Calculated properties

PBE0 run on inverse spinel MgIn2S4 (Imma) finished: lattice parameter a = 7.648 angstrom, b lattice parameter = 7.560 angstrom, unit-cell edge length c = 10.703 angstrom
rev-vdW-DF2 run on H3PO4 (P21/c) finished: enthalpy of formation = -1.55 eV per atom; vs experimental value: formation enthalpy = -1279 kJ/mol (single crystal, 298.15 K, relative to white phosphorus)
r²SCAN run on BaPd(IO3)4 (P1) finished: V/N = 16.9 Å3/atom; vs experimental value: volume = 16.60 Å³/atom (293 K, diffraction)
HSEsol run on pyrope (Mg3Al2Si3O12) finished: V/N = 9.2 Å3/atom; vs experimental value: volume = 9.36 Å³/atom (100 K, diffraction)